DFT results

FeAu7 [I4/mmm] by PBEsol → net magnetic moment μ 0.0 μ_B/atom
NpSi₂ (neptunium disilicide) [C2/c, monoclinic], +3.6% uniaxial strain along [010] by PBEsol → net magnetic moment μ 0.0 μ_B/atom
Mn3Ag2 [I4/mmm] by WC → net magnetic moment μ 2.1 μ_B/atom
FeNa₂GeS₄ [C2, monoclinic], spins parallel by SOGGA → net magnetic moment μ 0.5 μ_B/atom
Al₃Ni₂Ru₄Ti₃ [P-3m1, trigonal], P-3m1 order with 33% unlike pairs by LAK → net magnetic moment μ 0.1 μ_B/atom
V₃S₄Se₂ [P3m1, trigonal] by r²SCAN+D3(BJ) → net magnetic moment μ 0.3 μ_B/atom
CoMnSi [P-62m, hexagonal] by WC → net magnetic moment μ 1.1 μ_B/atom
SnFeAgSe₄ [Imma, orthorhombic] by PBEsol → net magnetic moment μ 0.1 μ_B/atom
Co₄FeTa [F-43m, cubic] by PBEsol → net magnetic moment μ 1.0 μ_B/atom
NiVO4 [P2/c], at 3 GPa by HSE06 → net magnetic moment μ 0.2 μ_B/atom
Gd₂C (digadolinium carbide) [R-3m, rhombohedral], -3% uniaxial strain along [0001], other dimensions held by PBEsol → net magnetic moment μ 5.1 μ_B/atom; vs observed: unstrained Gd2C (anti-CdCl2-type layered rhombohedral, R-3m): saturation moment per atom = 5.2 μB (single crystal, 2 K, vibrating sample magnetometry)
Sr2CuF6 [Cmce] by r2SCAN → net magnetic moment μ 0.1 μ_B/atom
Au₅Cr [Pm, monoclinic] by HSE06 → net magnetic moment μ 0.0 μ_B/atom
TiK₂FCl₄ [P4/mmm, tetragonal] by OFR2 → net magnetic moment μ 0.1 μ_B/atom
Au₃Ni₄Cr [I4/mmm, tetragonal] by r2SCAN → net magnetic moment μ 0.7 μ_B/atom
NiLi₄N₂ [Immm, orthorhombic] by HSE06 (remark: not the ground state) → net magnetic moment μ 0.3 μ_B/atom